Calculated properties

- fcc Co, no spin: DFT-LDA calculated band gap 0.00 eV [experimental value: Co (A1, Fm-3m): band gap = 0 eV (metallic, no gap)]
- 2H-ZnS: PBE0@PBE calculated band gap 4.21 eV [experimental value: band gap = 3.91 eV (2H, 2 K, gap at Gamma)]
- GaAlSb2 (space group P3m1), at 20 GPa: DFT-LDA calculated band gap 0.33 eV
- Ca₂TiCrO₆ (space group P4/mmm): WC calculated band gap 0.00 eV
- SnSi₅C₆ (space group P3m1), -2.4% biaxial strain in the (10-10) plane: DFT (PBEsol) calculated band gap 0.35 eV
- ordered In₀.₈Ga₀.₂P (space group I-4m2): DFT (PBE) calculated band gap 0.54 eV [experimental value: In0.8Ga0.2P (alloy, F-43m): band gap = 1.54 eV (single crystal, 300 K, direct, absorption)]
- CuBi (space group R-3m), on the lattice of CuIn: WC calculated band gap 0.00 eV [experimental value: unstrained CuBi (phase not stated): band gap = 0 eV (a metal, no gap)]
- PbSi₃C₄ (space group P3m1): GW (G0W0@PBEsol) calculated band gap 0.87 eV
- ferroelectric LiTaO3 (space group R3c): DFT (PBE) calculated band gap 3.83 eV [experimental value: band gap = 4.7 eV]
- Pb₂SrTi₃O₉ (space group Amm2), on the lattice of Ba2SrTi3O9: r2SCAN meta-GGA calculated band gap 2.47 eV
- alpha-CsSnI3 (space group Pm-3m): SCAN calculated band gap 0.45 eV
- ZrTi₂SnO₈ (space group Imm2): DFT (PBE) calculated band gap 1.79 eV
- Pb2NiWO6 (space group Fm-3m), -2% uniaxial strain along [001]: HSE06 hybrid DFT calculated band gap 3.35 eV
- wurtzite GaP: HSE06@PBE calculated band gap 2.16 eV [experimental value: GaP (P63mc): band gap = 2.19 eV (nanostructure, film, 10 K, photoluminescence excitation)]
- Ga₂Se₃ (space group R-3m): DFT-LDA calculated band gap 0.00 eV [experimental value: Ga2Se3 (β, Cc): band gap = 2.04 eV (77 K, indirect, electroabsorption)]
- GeSiO4 (space group P21/c), -0.5% uniaxial strain along [100]: HSE06@PBE calculated band gap 4.75 eV
- Sn2SSe3 (space group C2/m), +2% biaxial strain in the (100) plane, other dimensions held: PBEsol+D3 calculated band gap 0.41 eV
- Pb₂NbSnO₆ (space group P4/mmm): DFT (PBEsol) calculated band gap 0.00 eV
- β-GaS: HSE06@PBE calculated band gap 2.31 eV [experimental value: band gap = 2.5 eV]
- Ag₂Pd₇Sn₃ (space group P3m1): DFT (PBEsol) calculated band gap 0.00 eV
- Ge5C3 (space group P-43m): PBEsol0 calculated band gap 0.00 eV
- Hf₃MoN₂ (space group Amm2), on the lattice of Hf3ZrN2: TPSS calculated band gap 0.00 eV
- Ga5AlN6 (space group R3): HSE06@PBE calculated band gap 3.56 eV
- Ge₂SbInTe₅ (space group P3m1): HSEsol calculated band gap 0.36 eV